{"formula": "ZrCo2Al", "sg": "Fm-3m", "xc": "DFT-LDA", "remark": "doubtful", "formation energy [eV per atom]": -0.59}
{"formula": "BrCuINa", "sg": "P3m1", "xc": "HSE", "computed smallest direct gap [eV]": 2.852}
{"formula": "Y2Mn3FeSi4", "sg": "P-4m2", "xc": "PBEsol+DMFT", "largest lasting moment of a d shell in the paramagnet [μB]": 2.011, "largest instantaneous moment of a d shell [μB]": 2.594}
{"formula": "Au2KP", "sg": "I-42d", "xc": "r²SCAN", "remark": "doubtful", "mean electron effective mass [electron masses]": 0.18}
{"formula": "3R-molybdenum diselenide", "xc": "LDA (VWN)", "computed band gap [eV]": 0.89, "experiment": "MoSe2 (R3m): optical gap 1.54 eV (nanostructure, 1 layer, photoluminescence)"}
{"formula": "NbO2", "sg": "I41/amd", "case": "-3% biaxial strain in the (001) plane", "xc": "MACE-MPA-0 (machine-learned potential)", "remark": "doubtful: it relaxed to a cell whose proportions differ from the given one's by over 8%", "volume [Å³ per atom]": 12.5, "experiment": "unstrained NbO2 (I41/a): volume 11.71 Å³/atom (diffraction)"}
{"formula": "Ag3AlS4", "sg": "Amm2", "xc": "PBEsol+D3", "remark": "doubtful: it includes the strain energy of another functional's geometry", "energy relative to the I-42m order [meV/atom]": 11.91}
{"formula": "Ni2PtRu3", "sg": "P3m1", "xc": "MS-PBEl", "net magnetic moment [μB per atom]": 0.26}
{"formula": "Li2Sn3PbTe6", "sg": "C2/m", "xc": "SCAN", "density of states within about 0.4 eV of the Fermi level [states/eV per atom]": 0.367}
{"formula": "Co3Cu", "sg": "Pmmn", "xc": "PBEsol+DMFT", "largest lasting moment of a d shell in the paramagnet [μB]": 0.950, "largest instantaneous moment of a d shell [μB]": 1.634, "mass enhancement of the quasiparticles": 2.626}
{"formula": "Hg4SSe2Te", "sg": "Pmm2", "xc": "r²SCAN", "computed band gap [eV]": 0.00}
{"formula": "Na2Ba2UO2S4", "sg": "P-1", "case": "+2.4% uniaxial strain along [001]", "xc": "HSE", "lattice constant a [Å]": 6.349, "lattice constant b [Å]": 6.767, "lattice constant c [Å]": 6.993, "density [g/cm³]": 4.580, "mean distance to the nearest neighbour [Å]": 2.450, "shortest distance from O to its first shell of neighbours [Å]": 1.848}
{"formula": "CGd2N2O2", "sg": "P-3m1", "case": "+1.5% (0001) biaxial strain", "xc": "PBEsol+SOC", "net magnetic moment [μB per atom]": 1.99}
{"formula": "Al2Ba2InS8V", "sg": "P-42m", "xc": "GGA-PBEsol", "bulk modulus [GPa]": 34}
{"formula": "Co4Hf5Mo", "sg": "P4/mmm", "xc": "MS-PBEl", "density of states within about 0.2 eV of the Fermi level [states/eV per atom]": 0.606, "spin polarisation near the Fermi level [%]": 30.94, "largest spin moment on one atom [μB]": 1.366}
{"formula": "germanium carbide (GeC)", "sg": "P63/mmc", "case": "-2.4% axial strain in the [0001] direction", "xc": "HSE", "computed band gap [eV]": 0.87}
{"formula": "C18H10Cl2Sb2", "sg": "P21/c", "xc": "HSE06+D3", "computed smallest direct gap [eV]": 3.478}
{"formula": "Bi2O6PbSr", "sg": "R3", "case": "cell parameters taken from SrBi2TiO6", "xc": "HSE", "computed band gap [eV]": 3.15}
{"formula": "K2LiAgBr2Cl2", "sg": "Pmm2", "xc": "r²SCAN", "computed band gap [eV]": 2.82}
{"formula": "RuGe2", "sg": "C2/m", "xc": "GGA-PBEsol", "volume [Å³ per atom]": 15.3}
{"formula": "fcc tantalum", "xc": "HSE", "remark": "doubtful: it includes the strain energy of another functional's geometry", "energy relative to the Pm-3n structure [meV/atom]": 243.6}
{"formula": "Al4N3P", "sg": "Cm", "xc": "LAK", "median energy of the optical transitions [eV]": 7.718}
{"formula": "Ag6CaSb2", "sg": "P4/mmm", "xc": "r²SCAN", "bulk modulus [GPa]": 66}
{"formula": "Al2Cu2IrPt", "sg": "Fmm2", "xc": "HSEsol+SOC", "computed band gap [eV]": 0.00}
{"formula": "CdHgMg4Se8Sn2", "sg": "Pm", "xc": "r²SCAN", "mean electron effective mass [electron masses]": 0.28}
{"formula": "Mg3O4Zn", "sg": "Pmmm", "case": "-1% (100) biaxial strain", "xc": "PET-OMat-S+D3(BJ) (machine-learned potential)", "volume [Å³ per atom]": 9.4}
{"formula": "Ag2Al6IrNi", "sg": "Amm2", "xc": "BEEF-vdW", "density of states within about 0.2 eV of the Fermi level [states/eV per atom]": 0.240}
{"formula": "Na2HgSnS2Te2", "sg": "Fmm2", "xc": "GGA-PBEsol", "volume [Å³ per atom]": 31.9}
{"formula": "Be2Cd3STe4", "sg": "Cm", "case": "sheared by +1.5% between the [010] and [100] axes", "xc": "HSE", "remark": "doubtful", "hole mass (harmonic mean over directions) [m_e]": 0.322}
{"formula": "Pb5Se6", "sg": "C2/m", "case": "on the lattice of Sn5Se6", "xc": "r²SCAN", "computed band gap [eV]": 0.00}
{"formula": "C6H5I2N", "sg": "P212121", "xc": "optB86b-vdW", "computed band gap [eV]": 2.73}
{"formula": "H10N2Si5Te2", "sg": "C2/c", "case": "at a pressure of 6 GPa", "xc": "HSE", "computed smallest direct gap [eV]": 2.771}